First-principles data

## rock salt CsH
HSE06@PBE results
computed lowest direct bandgap: 3.171 eV
measured: band gap 4.4 eV (at zero pressure)

## tetragonal PbSiGe<sub>2</sub> (space group P-4m2, no. 115)
DFT-PBEsol results
calculated density: 6.111 g/cm³
mean nearest-neighbour distance: 2.508 angstrom
unit-cell parameter a: 4.146 angstrom
unit-cell edge length c: 6.014 angstrom
⟨d⟩ from the Pb site to its 4 NNs: 2.681 angstrom

## ZnSiN2 (space group R3m), +1.5% biaxial strain in the (11-20) plane
PBEsol on HSE06 bands + spin-orbit coupling results
μ<sub>n</sub> (directional avg., T = 300 K): 707.6 cm²/Vs
mean mobility of electrons parallel to the strained plane at T = 300 K: 652.5 cm²/Vs
electron mobility μ<sub>e</sub> normal to the strain plane at 300 K: 817.6 cm²/Vs
μ<sub>p</sub> at 300 K (isotropic average): 59.70 cm²/Vs
μ<sub>h</sub> (strain-plane average, 300 K): 22.77 cm²/Vs
hole mobility μ<sub>h</sub> normal to the plane of strain at 300 K: 133.6 cm²/Vs

## half-Heusler TiPtSn
PET-OMat-S (machine-learned potential) results
direction-averaged lattice contribution to the thermal conductivity at 300 K: 17.82 W m-1 K-1
direction-averaged lattice contribution to the thermal conductivity at 300 K with every element isotopically pure: 18.35 W m-1 K-1

## hexagonal TiMoCu<sub>2</sub> (space group P-6m2, no. 187)
r²SCAN+rVV10 results
N(E) within ~0.2 eV of E<sub>F</sub>: 0.906 states/eV per atom

## hexagonal Ta<sub>2</sub>NbN<sub>3</sub> (space group P-6m2, no. 187)
DFT-PBEsol results
unit-cell parameter a: 2.929 angstrom
unit-cell edge length c: 8.605 angstrom
calculated density: 12.91 g/cm³
mean nearest-neighbour distance: 2.215 angstrom

## zinc blende ZnSe, +2% equibiaxial strain in (111), other strain components zero
DFT-PBE results
computed lowest direct bandgap: 0.892 eV
measured: unstrained ZnSe (F-43m): band gap 2.58 eV (298 K)

## ZB GaAs
DFT-PBEsol results
shear modulus (VRH average): 43.01 GPa
isotropic Young's modulus in the Voigt–Reuss–Hill (VRH) scheme: 107.2 GPa
elastic stiffness coefficient c<sub>11</sub>: 110.3 GPa
elastic stiffness coefficient c<sub>12</sub>: 50.43 GPa
elastic stiffness coefficient c<sub>44</sub>: 54.83 GPa
measured: shear modulus 48.7 GPa, Young's modulus 117 GPa, C11 119 GPa (cubic, 298 K), C12 53.2 GPa, C44 59.5 GPa (zinc blende, single crystal, 300 K)

## breithauptite (NiSb) (space group P6<sub>3</sub>/mmc, no. 194)
DFT-PBE results
N(E) within ~0.2 eV of E<sub>F</sub>: 0.502 states/eV per atom

## hexagonal Nb<sub>2</sub>BAs (space group P6<sub>3</sub>/mmc, no. 194)
PET-OMAD-S (machine-learned potential) results
formation energy from the elements: -0.74 eV/atom

## wurtzite AlN
DFT-PBEsol results
elastic stiffness coefficient c<sub>33</sub>: 355.7 GPa
elastic stiffness coefficient c<sub>44</sub>: 111.9 GPa
Poisson's ratio (Voigt–Reuss–Hill average): 0.253
longitudinal wave speed c<sub>L</sub> in a polycrystal: 10.55 km s⁻¹
v<sub>t</sub> (polycrystal): 6.067 km s⁻¹
Debye temperature derived from elastic moduli: 917.3 K
measured: C33 390 GPa, C44 118 GPa, Poisson's ratio 0.24 (ceramic, 298 K, hot-pressed), longitudinal speed of sound 10.92 km/s (single crystal, average of measured single-crystal elastic constants), transverse speed of sound 6.4 km/s (from the single-crystal elastic constants), Debye temperature 962 K (wurtzite, for T < 300 K)

## AuCu3-type LaPd<sub>3</sub>
PET-OMAD-S (machine-learned potential) results
shear modulus (VRH average): 114.4 GPa
isotropic Young's modulus in the Voigt–Reuss–Hill (VRH) scheme: 295.3 GPa
elastic stiffness coefficient c<sub>11</sub>: 309.7 GPa
elastic stiffness coefficient c<sub>12</sub>: 197.5 GPa
elastic stiffness coefficient c<sub>44</sub>: 183.7 GPa
Poisson's ratio (Voigt–Reuss–Hill average): 0.290

## tetragonal Sn<sub>2</sub>GeSi (space group P-4m2, no. 115), uniaxially strained by +3% along [001], zero transverse strain
DFT (r2SCAN) results
mean nearest-neighbour distance: 2.646 angstrom
distance from germanium to the closest atom in its first coordination shell: 2.670 angstrom
maximum first-shell bond length around germanium: 2.670 angstrom

## tetragonal LaOCl (space group P4/nmm, no. 129)
PBEsol+D3 results
remark: doubtful
m<sub>h</sub>* (harmonic average over directions): 1.496 m_0

## tetragonal ScInAl<sub>2</sub>N<sub>4</sub> (space group P4mm, no. 99)
SevenNet-l3i5+D3(BJ) (machine-learned potential) results
volume: 10.3 A^3/atom

## zinc blende AlP
PET-OMat-S (machine-learned potential) results
volume: 20.9 A^3/atom

## rock salt LiF, at p = 3 GPa
PBE+D3 results
volume: 7.8 A^3/atom
measured: LiF (Fm-3m) at ambient pressure: volume 8.17 Å³/atom (diffraction)

## 3R-CuGaO<sub>2</sub>, at p = 5 GPa
DFT-PBEsol results
remark: without LO-TO splitting
highest phonon wavenumber at q = 0 (without LO–TO splitting): 730 1/cm
measured: CuGaO2 (rhombohedral delafossite, R-3m) at ambient pressure: highest zone-centre phonon 729 cm⁻¹ (Raman spectroscopy)

## zinc blende CdSe (space group F-43m, no. 216)
DFT-PBE results
m<sub>h</sub>* (harmonic average over directions): 0.134 m_0
shear modulus (VRH average): 15.00 GPa
isotropic Young's modulus in the Voigt–Reuss–Hill (VRH) scheme: 40.51 GPa
elastic stiffness coefficient c<sub>11</sub>: 56.62 GPa
elastic stiffness coefficient c<sub>12</sub>: 39.24 GPa
measured: CdSe (F-43m): Young's modulus 53 GPa (film, on GaSb (211)B substrate, nanoindentation); CdSe (P63mc): hole mass 0.6 m_e, shear modulus 15.3 GPa

## hexagonal CdTe
DFT-PBEsol results
computed bandgap: 0.68 eV
measured: CdTe (P63mc): band gap 1.47 eV (film, UV-Vis absorption)

## Ruddlesden-Popper Sr2TiO4 (space group I4/mmm), -1% uniaxial strain along [001]
DFT-PBEsol results
lowest optical phonon frequency at Γ (imaginary shown as negative): 114.6 1/cm
direction-averaged lattice contribution to the thermal conductivity at 300 K: 5.394 W m-1 K-1
lattice thermal conductivity κ<sub>⊥</sub> (normal to c) at 300 K: 5.631 W m-1 K-1
phonon thermal conductivity along the c-axis at 300 K: 4.921 W m-1 K-1
direction-averaged lattice contribution to the thermal conductivity at 300 K with every element isotopically pure: 5.410 W m-1 K-1
measured: Sr2TiO4 (I4/mmm): thermal conductivity 2.9 W/(m K) (film, 200 nm, along c, 295 K, time-domain thermoreflectance)

## cubic Cu<sub>4</sub>ICl<sub>3</sub> (space group P-43m, no. 215)
DFT-PBE results
m<sub>h</sub>* (harmonic average over directions): 0.683 m_0
shear modulus (VRH average): 11.62 GPa
isotropic Young's modulus in the Voigt–Reuss–Hill (VRH) scheme: 32.12 GPa
maximum phonon frequency at Γ (simulation cell): 207.4 1/cm
mixing energy relative to CuI and CuCl in the F-43m structure: 16.13 meV/atom
Poisson's ratio (Voigt–Reuss–Hill average): 0.382

## cubic Mg<sub>2</sub>Si (space group Fm-3m, no. 225), uniaxial [111] strain of -2.4%
DFT (r2SCAN) results
unit-cell parameter a: 6.295 angstrom
calculated density: 2.043 g/cm³
mean nearest-neighbour distance: 2.685 angstrom
distance from magnesium to the closest atom in its first coordination shell: 2.685 angstrom
maximum first-shell bond length around magnesium: 2.740 angstrom
average transverse strain: 0.417 %
measured: unstrained Mg2Si (cubic, Fm-3m): density 1.94 g/cm³ (298 K); unstrained Mg2Si (fluorite, Fm-3m): a = 6.39 Å (X-ray powder diffraction)

## B2 RuAl, at p = 12 GPa
DFT-PBE results
N(E) within ~0.2 eV of E<sub>F</sub>: 0.758 states/eV per atom
mean Fermi velocity ⟨v<sub>F</sub>⟩: 5.752 10⁵ m/s